Computed values

| formula | symmetry | lab value | method | remark | result |
|---|---|---|---|---|---|
| triclinic MoZrCa2O6 | P-1, No. 2 | - | r²SCAN+U | - | elastic tensor component C11 268 GPa; elastic tensor component C12 128 GPa; elastic tensor component C13 112 GPa; elastic tensor component C22 275 GPa; elastic tensor component C23 110 GPa; elastic tensor component C33 323 GPa |
| tetragonal TiScGe | P4/nmm, No. 129 | - | r2SCAN meta-GGA | - | elastic tensor component C11 156 GPa; elastic tensor component C12 95.3 GPa; elastic tensor component C13 53.0 GPa; elastic tensor component C33 222 GPa; elastic tensor component C44 69.2 GPa; elastic tensor component C66 98.6 GPa |
| monoclinic Pd3Sr2Si2 | C2/m, No. 12 | - | r2SCAN meta-GGA | - | elastic tensor component C44 26.9 GPa; elastic tensor component C55 28.5 GPa; elastic tensor component C66 17.2 GPa; elastic tensor component C15 -13.3 GPa; elastic tensor component C25 -7.6 GPa; elastic tensor component C35 13.9 GPa |
| triclinic ordered Hf0.75Ti0.25O2 | P-1, No. 2 | - | r2SCAN meta-GGA | - | elastic tensor component C11 334 GPa; elastic tensor component C12 84.3 GPa; elastic tensor component C13 164 GPa; elastic tensor component C22 266 GPa; elastic tensor component C23 173 GPa; elastic tensor component C33 399 GPa |
| tetragonal Al3MgCa | I-4m2, No. 119 | - | r2SCAN meta-GGA | - | elastic tensor component C11 95.5 GPa; elastic tensor component C12 33.7 GPa; elastic tensor component C13 25.3 GPa; elastic tensor component C33 134 GPa; elastic tensor component C44 45.5 GPa; elastic tensor component C66 36.3 GPa |
| cubic W2ZrO8 | P213, No. 198 | C11 128.4 GPa (alpha, cubic, 300 K, resonant ultrasound), C12 75.5 GPa (0 K, resonant ultrasound), C44 26.2 GPa (alpha, cubic, single crystal, 300 K, pulse-echo ultrasound) | r2SCAN meta-GGA | - | elastic tensor component C11 155 GPa; elastic tensor component C12 72.1 GPa; elastic tensor component C44 27.5 GPa |
| Sc5HfAs6 | C2/m | - | r2SCAN meta-GGA | - | elastic tensor component C11 183 GPa; elastic tensor component C12 49.2 GPa; elastic tensor component C13 62.5 GPa; elastic tensor component C22 184 GPa; elastic tensor component C23 62.9 GPa; elastic tensor component C33 170 GPa |
| orthorhombic VB4O7 | Cmcm, No. 63 | - | r²SCAN+U | - | elastic tensor component C44 151 GPa; elastic tensor component C55 179 GPa; elastic tensor component C66 97.4 GPa |
| monoclinic AuP2O6 | C2/c, No. 15 | - | r2SCAN meta-GGA | elastically unstable | elastic tensor component C44 16.7 GPa; elastic tensor component C55 18.9 GPa; elastic tensor component C66 21.5 GPa; elastic tensor component C15 17.5 GPa; elastic tensor component C25 4.7 GPa; elastic tensor component C35 10.8 GPa |
| hexagonal Zr5Sb4 | P63/mcm, No. 193 | - | r2SCAN meta-GGA | - | elastic tensor component C11 179 GPa; elastic tensor component C12 97.5 GPa; elastic tensor component C13 66.0 GPa; elastic tensor component C33 200 GPa; elastic tensor component C44 54.3 GPa |
| monoclinic Ac4N2Te2S | C2/m, No. 12 | - | r²SCAN+rVV10 | - | elastic tensor component C46 0.4 GPa |
| tetragonal Zn3Ag2 | I4/mmm, No. 139 | - | r2SCAN meta-GGA | - | elastic tensor component C11 139 GPa; elastic tensor component C12 76.0 GPa; elastic tensor component C13 103 GPa; elastic tensor component C33 103 GPa; elastic tensor component C44 63.3 GPa; elastic tensor component C66 45.4 GPa |
| Ba3IrAu | P21/m | - | r2SCAN meta-GGA | - | elastic tensor component C46 1.4 GPa |
| triclinic CoNb3P6O24 | P1, No. 1 | - | r²SCAN+U | - | elastic tensor component C24 -7.4 GPa; elastic tensor component C25 -6.6 GPa; elastic tensor component C26 0.4 GPa; elastic tensor component C34 -1.9 GPa; elastic tensor component C35 -0.5 GPa; elastic tensor component C36 -0.7 GPa |
| triclinic FeLaGe2 | P-1, No. 2 | - | r2SCAN meta-GGA | - | elastic tensor component C24 -9.4 GPa; elastic tensor component C25 -3.6 GPa; elastic tensor component C26 7.4 GPa; elastic tensor component C34 -8.0 GPa; elastic tensor component C35 3.1 GPa; elastic tensor component C36 -5.3 GPa |
| YSc2 | C2/m | - | r2SCAN meta-GGA | - | elastic tensor component C11 85.3 GPa; elastic tensor component C12 26.8 GPa; elastic tensor component C13 27.6 GPa; elastic tensor component C22 93.0 GPa; elastic tensor component C23 32.7 GPa; elastic tensor component C33 91.0 GPa |
| C16H12MnN2O4 | P-1 | - | r²SCAN+rVV10 | - | elastic tensor component C11 42.4 GPa; elastic tensor component C12 18.5 GPa; elastic tensor component C13 27.4 GPa; elastic tensor component C22 28.7 GPa; elastic tensor component C23 27.0 GPa; elastic tensor component C33 115 GPa |
| S2Cl2 | Fdd2 | - | r²SCAN+rVV10 | - | elastic tensor component C44 8.5 GPa; elastic tensor component C55 6.5 GPa; elastic tensor component C66 5.1 GPa |
| cubic ordered Hg0.25Cd0.75Te | P-43m, No. 215 | - | r²SCAN+rVV10 | - | elastic tensor component C11 53.2 GPa; elastic tensor component C12 37.6 GPa; elastic tensor component C44 19.5 GPa |
| perovskite CoHoO3 | - | - | r²SCAN+U | - | elastic tensor component C11 340 GPa; elastic tensor component C12 144 GPa; elastic tensor component C13 191 GPa; elastic tensor component C22 420 GPa; elastic tensor component C23 137 GPa; elastic tensor component C33 336 GPa |
| triclinic Cd2B2O5 | P-1, No. 2 | - | r2SCAN meta-GGA | - | elastic tensor component C24 -4.2 GPa; elastic tensor component C25 6.7 GPa; elastic tensor component C26 -34.6 GPa; elastic tensor component C34 7.5 GPa; elastic tensor component C35 18.1 GPa; elastic tensor component C36 -5.1 GPa |
| Mg3MoN3 | Cmcm | - | r2SCAN meta-GGA | - | elastic tensor component C44 77.4 GPa; elastic tensor component C55 81.7 GPa; elastic tensor component C66 124 GPa |
| orthorhombic Ga3Cu2Zr2 | Cmcm, No. 63 | - | r2SCAN meta-GGA | - | elastic tensor component C44 71.6 GPa; elastic tensor component C55 111 GPa; elastic tensor component C66 73.5 GPa |
| monoclinic NiLa2GeN | P21/m, No. 11 | - | r2SCAN meta-GGA | - | elastic tensor component C46 -3.7 GPa |